DFT results

Crystal; Space group; Functional; Remark; Result; measured
CsCuF4; I4/mcm; r2SCAN; -; "calculated density 3.84 g cm⁻³; atomisation energy per atom 3.49 eV per atom"; -
RbTlCl2; Fm-3m; HSE06; -; calculated smallest valence-to-conduction band separation at the same k-point 5.27 eV; -
HfS; Fm-3m; r2SCAN; -; "calculated density 10.25 g cm⁻³; signed distance to the hull of all other phases (positive above) 445 meV per atom; atomisation energy per atom 5.90 eV per atom; D(EF) 0.58 per eV per atom"; -
rhombohedral CuTaO3; R-3c, no. 167; HSE06; -; calculated smallest valence-to-conduction band separation at the same k-point 2.16 eV; band gap = 2.23 eV (powder, diffuse reflectance)
orthorhombic Li2Hg2AlP3; Imm2, no. 44; HSE06; -; calculated smallest valence-to-conduction band separation at the same k-point 1.11 eV; -
MnP2; Pnnm; r2SCAN; -; enthalpy of formation -0.40 eV per atom; -
monoclinic NaBiO2; C2/c, no. 15; r2SCAN; without LO-TO splitting; top zone-centre optical mode 494 1/cm; -
C-type lutetium pyrosilicate; -; PBEsol; -; enthalpy of formation -3.27 eV per atom; -
tetragonal Rb4K6Tl5Cl15; P4/mmm, no. 123; r2SCAN+rVV10; -; volume 27.3 Å3/atom; -
hexagonal CsZnSb; P63/mmc, no. 194; r2SCAN+rVV10; -; "calculated Kane energy parameter of the lowest vertical band-to-band transition 9.26 eV; calculated energy of the absorption threshold above the fundamental gap 0.17 eV"; -
tetragonal Rb2Te2Br; I4/mmm, no. 139; PBEsol; -; enthalpy of formation -1.04 eV per atom; -
tetragonal CuTlInGa3; P4/nmm, no. 129; r2SCAN; -; "calculated density 7.87 g cm⁻³; signed distance to the hull of all other phases (positive above) 35 meV per atom; atomisation energy per atom 2.83 eV per atom; D(EF) 0.32 per eV per atom"; -
hexagonal KLiTe; P-6m2, no. 187; HSE06; -; calculated energy band gap 2.93 eV; -
Zr2PTe2; R-3m; r2SCAN+rVV10; -; magnetization M 0.00 Bohr magnetons per atom; -
monoclinic Tl2ZnI4; P21, no. 4; HSE06; -; "calculated smallest valence-to-conduction band separation at the same k-point 3.74 eV; bandgap calculated with spin–orbit coupling (SOC) 3.10 eV"; -
monoclinic SnAs2S; P21/m, no. 11; r2SCAN+rVV10; -; "electron effective mass for density of states calculations 0.51 m_e; m*e along the lightest axis 0.11 m_e; maximum directional electron effective mass 0.94 m_e; splitting between the lowest and next conduction bands at the conduction band minimum 0.26 eV; valence-band DOS effective mass 0.92 m_e; lowest hole effective mass in any crystal direction 0.41 m_e"; -
orthorhombic CdZnSb4; F222, no. 22; r2SCAN+rVV10; -; "frequency of the softest optical mode at the Brillouin-zone center 36 1/cm; wavenumber of the highest vibrational mode at the Brillouin zone center with TO–LO splitting 179 1/cm"; -
tetragonal Li4PdPt3H4; P4/mmm, no. 123; r2SCAN; -; "Drude plasma frequency calculated with r2SCAN 7.69 eV; r2SCAN resistivity of a square wire of width 8 nm at 300 K 5.7 micro-ohm cm; r2SCAN electron-phonon resistivity at 77 K in the Ziman approximation 0.48 micro-ohm cm; phonon-limited (1/ρ)(dρ/dT) at T = 300 K from r2SCAN 0.513 % per K; electron transport lifetime τtr at 300 K (Drude model, r2SCAN) 23.3 fs; ρ_max/ρ_min over crystal directions 1.91"; -
trigonal LiTi2TaS6; P-3m1, no. 164; r2SCAN+rVV10; -; enthalpy of formation -1.48 eV per atom; -
orthorhombic strontium bromide; Pca21, no. 29; r2SCAN, for one domain at 0 K; -; unsigned longitudinal piezoelectric modulus d in the c direction 13.1 pC/N; -
triclinic AgIBr; P-1, no. 2; LDA; -; enthalpy of formation -0.15 eV per atom; -
tetragonal CaLa2Te4; I-42d, no. 122; G0W0 with the Wannier-Mott model (from r2SCAN); -; lowest zero-momentum exciton energy EX (G0W0/BSE) 2.21 eV; -
cubic niobium nitride; Pm-3m, no. 221; r2SCAN; -; "calculated density 6.97 g cm⁻³; atomisation energy per atom 6.34 eV per atom; D(EF) 0.846 per eV per atom"; "NbN (hexagonal): density = 8.43 g/cm³; NbN (phase not stated): cohesive energy = 7.51 eV per atom"
rhombohedral CsCrTe2; R-3m, no. 166; r2SCAN; -; enthalpy of formation -0.79 eV per atom; -
cubic sodium selenoantimonate; -; r2SCAN; -; magnetization M 0.00 Bohr magnetons per atom; -
rutile-type chromium dioxide; -; r2SCAN+U; -; harmonic volumetric heat capacity at 298 K (r2SCAN+U) 3.10 MJ/(m³·K); -
cubic ruthenium monophosphide; F-43m, no. 216; r2SCAN; -; "calculated density 6.31 g cm⁻³; signed distance to the hull of all other phases (positive above) 248 meV per atom; atomisation energy per atom 5.22 eV per atom; D(EF) 0.40 per eV per atom"; RuP (Pnma): density = 8.194 g/cm³ (x-ray)
rhombohedral NaLi6TaO6; R-3m, no. 166; r2SCAN; -; enthalpy of formation -2.35 eV per atom; -
orthorhombic potassium cuprate(III); Cmcm, no. 63; r2SCAN; -; "calculated density 3.24 g cm⁻³; signed distance to the hull of all other phases (positive above) -82 meV per atom; atomisation energy per atom 3.77 eV per atom"; -
tetragonal BiOI; P4/nmm; r2SCAN+rVV10; -; "frequency of the softest optical mode at the Brillouin-zone center 46 1/cm; wavenumber of the highest vibrational mode at the Brillouin zone center with TO–LO splitting 497 1/cm"; -
monoclinic Cu2Ga2Se3S; C2, no. 5; r2SCAN with spin-orbit coupling; -; "r2SCAN Rashba coefficient αR at the CBM 0.21 eV Å; fraction of the CBM spin texture along a single axis (r2SCAN) 69 %; overall uniaxial spin fraction at the conduction band minimum in r²SCAN 69 %; valley splitting at the valence band maximum (r2SCAN) 0.000 meV"; -
trigonal Th3C2As; P-3m1, no. 164; PBEsol; -; volume 21.1 Å3/atom; -